* Gd6FeBi2 (P-62m, #189): r2SCAN+rVV10 heat of formation -0.6 eV atom⁻¹
* baddeleyite-type hafnium dioxide: r2SCANh calculated minimum direct band gap 5.56 eV, density ρ 10.15 g/cm^3 [expt.: smallest direct gap 5.61 eV (monoclinic, powder, 300 K, diffuse reflectance), density 10.108 g/cm³ (monoclinic, baddeleyite type, 298 K, X-ray density)]
* AlSiTe3 (P-31m, #162): r²SCAN magnetization M 0.0 μ_B/atom
* SrCr2O4 (P2_1/m, #11): r2SCAN+rVV10 magnetization M 0.0 μ_B/atom